## Mg6LaTi intermetallic [No. 123]
DFT (LDA) results
remark: not the ground state; doubtful
atomic volume: 22.1 Å³/atom

## SiSn [No. 53]
HISS results
atomic volume: 26.1 Å³/atom

## Pd4Mg3In5 [P-43m]
DFT-r2SCAN results
atomic volume: 21.3 Å³/atom

## WHfNbO6 (tungsten hafnium niobium oxide) [No. 1]
DFT-PBEsol results
atomic volume: 22.1 Å³/atom

## Be2Si2P3As [No. 5]
DFT (LDA) results
atomic volume: 16.7 Å³/atom

## MnRu [P4/mmm]
DFT-PBEsol results
atomic volume: 12.2 Å³/atom

## Ca2LaFeO6 (calcium lanthanum iron oxide) [No. 225]
SCAN results
remark: not the ground state
atomic volume: 13.6 Å³/atom

## hexagonal TaSi2
DFT-HSE06 results
atomic volume: 14.4 Å³/atom
experiment: volume = 14.47 Å³/atom (diffraction)

## LiPd5As (lithium palladium arsenide) [No. 123]
PET-OMat-S (machine-learned potential) results
atomic volume: 15.7 Å³/atom

## Na3CrH6 (sodium chromium hydride) [No. 148]
DFT-PBEsol results
atomic volume: 11.1 Å³/atom

## Sn2CSi [R3m]
DFT-r2SCAN results
atomic volume: 19.5 Å³/atom

## hexagonal CdTe, (11-20) biaxial strain, ε = +1%
DFT-PBEsol results
atomic volume: 34.5 Å³/atom
experiment: unstrained CdTe (F-43m): volume = 34.01 Å³/atom (diffraction)

## KN3 (potassium nitride) [No. 166]
DFT-HSE06 results
atomic volume: 20.9 Å³/atom
experiment: KN3 (I4/mcm): volume = 16.62 Å³/atom (diffraction)

## Y2Ru2Ga intermetallic [No. 71]
DFT-PBEsol results
atomic volume: 19.5 Å³/atom

## V2WRh intermetallic [No. 123]
PET-OMat-S (machine-learned potential) results
atomic volume: 14.3 Å³/atom

## KYS2 (potassium yttrium sulfide) [No. 166]
DFT (LDA) results
atomic volume: 24.2 Å³/atom
experiment: volume = 25.54 Å³/atom (293 K, diffraction)